Calculated properties

Neutral antisite Pt on the Fe sublattice in intermetallic Sc2FePt in Fm-3m, no. 225 (32-atom supercell) was studied in r²SCAN, where its spin polarization ratio near the Fermi energy equals -32.65 % and its largest on-site spin moment equals 1.671 μB.
ordered Sc4Se2.5S0.5 in Immm, no. 71 was studied in r²SCAN, where its V/N equals 21.6 Å³/atom.
Te substituting for I (site 3 of 4) in HgI2Cl in P1 (1 in 16) was studied in r2SCAN+D3(BJ), where its substitution energy equals 1.32 eV.
The (100) surface of Mn2FeCo in I-4m2 (5.2 Å film) was studied in GGA-PBEsol (remark: doubtful), where its E_vac − E_F equals 4.69 eV.
A neutral Li interstitial defect in potassium barium vanadium fluoride KBaVF6 in P3m1, no. 156 (supercell size: 27 atoms, reference: pure elements) was studied in r2SCAN+D3(BJ) (remark: doubtful: it includes the strain energy of another functional's geometry), where its E_f equals -1.51 eV.
the (100) Zr2Sr2Sb2OF2 surface in I4/mmm, no. 139 (8.6 Å thick film) was studied in BLYP, where its E_vac − E_F equals 1.59 eV.
Within GGA-PBEsol, an Au substitutional on Mo (11-fold site) in intermetallic Mo3Al8 in C2/m, no. 12 (Au doping level: 16.7%) is found to have a DOS within ~0.4 eV of E_F of 0.326 states/eV per atom.
the (100) Zn4CdSe4Te surface in Imm2, no. 44 (8.2 Å thick film) was studied in HSE, where its calculated minimum vertical band gap equals 2.429 eV.
Within HSE, the (100) surface of TiMo6 in Fmmm (7.8 Å film) is found to have a calculated band gap of 0.00 eV.
Within GGA-PBEsol, the (100) intermetallic IrCoNi2Al4 surface in I4mm, no. 107 (10.0 Å thick film) is found to have a DOS within ~0.2 eV of E_F of 0.507 states/eV per atom.
Within r²SCAN, a Rh substitutional on Ir in intermetallic Sr2IrNi in R3m, no. 160 (1 out of 7) is found to have a lattice constant a of 4.180 angstrom, a c-axis lattice parameter of 24.39 angstrom, an average bond length at the dopant site (3 nearest neighbors) of 2.444 angstrom and a relative change in volume per atom of 0.070 %.
Within r2SCAN+D4, P substituting for O (site 3 of 3) in Te2O3F2 in P-1 (1 in 12) is found to have a total magnetic moment per cell of 1 μB and a largest on-site spin moment of 0.555 μB.
Within r²SCAN, Mg3SnSSe3 in Cm is found to have a median optical excitation energy of 4.809 eV.
intermetallic NbTa6W2 in Immm, no. 71 was studied in r²SCAN, where its DOS within ~0.4 eV of E_F equals 1.025 states/eV per atom and its energy of mixing ΔE_mix (reference states: NbW8 and NbTa8, both in space group I4/mmm) equals -42.88 meV/atom.
Within GGA-PBEsol, a neutral Sc-on-In antisite in ScPd2In2 in P-3m1 (30-atom cell, from the pure elements) is found to have an E_f of -0.18 eV.
As measured, Zn0.75Mg0.25S (alloy, P63mc) has a band gap of 3.95 eV (film, 300 K, optical transmission). In substituting for Mg in MgZn3S4 in I-42m (1 in 4) was studied in HSE, where its calculated widest band gap in the vicinity of the Fermi level equals 2.702 eV and its calculated energy separation between the highest filled and lowest empty states equals 0.000 eV.
Cu2InSeS2 in Cc was studied in GGA-PBEsol, where its Θ_D (elastic) equals 255.0 K.
A Ta substitutional on Yb in intermetallic YbAu2 in I4/mmm, no. 139 (1 out of 9) was studied in r2SCAN-L (remark: doubtful: it includes the strain energy of another functional's geometry), where its substitution energy equals 3.00 eV.
A Ti substitutional on Mn in intermetallic MnFe7 in P4/mmm, no. 123 (1 out of 4) was studied in GGA-PBEsol (remark: doubtful), where its DOS within ~0.4 eV of E_F equals 0.991 states/eV per atom, its spin polarization ratio near the Fermi energy equals 38.24 %, its total magnetic moment per cell equals 60.08 μB and its largest on-site spin moment equals 2.319 μB.
Within HSE, the (10-10) AlHf2C MAX phase surface (14.0 Å thick film) is found to have a DOS within ~0.2 eV of E_F of 0.331 states/eV per atom.
Within r²SCAN, the (110) ordered Mg0.8Zn0.2Rh surface in P4/mmm, no. 123 (4.3 Å thick film) is found to have an average nearest-neighbor distance ⟨d_NN⟩ of 2.589 angstrom, a slab thickness d between the centres of the outermost atoms of 2.999 angstrom and a minimum nearest-neighbour distance of 2.548 angstrom.
intermetallic Ru4RhAl5 in P4/mmm, no. 123 was studied in PET-OMAD-S (machine-learned potential), where its bulk modulus B_0 equals 201 GPa.
Ga6N3PAs2 in P31m, no. 157 was studied in r²SCAN, where its DOS within ~0.4 eV of E_F equals 0.090 states/eV per atom.
Within HSEsol, the (001) intermetallic Pd2Au2AgCu2 surface in C2/m, no. 12 (5.9 Å thick film) (remark: doubtful: it includes the strain energy of another functional's geometry) is found to have a surface formation energy of 1.50 J m⁻².